Within r2SCAN, orthorhombic MnLaSi₂ (Cmcm) is found to have a volume per atom of 20 Å^3/atom. As measured, it has a volume of 18.86 Å³/atom (293 K, diffraction).

Within r2SCAN+rVV10, monoclinic Ga₂AgS₃I (Cm) is found to have a volume per atom of 24 Å^3/atom.

Within r2SCAN, MnP-type RhSb is found to have a volume per atom of 19 Å^3/atom. In the lab, it shows a volume of 18.26 Å³/atom (diffraction).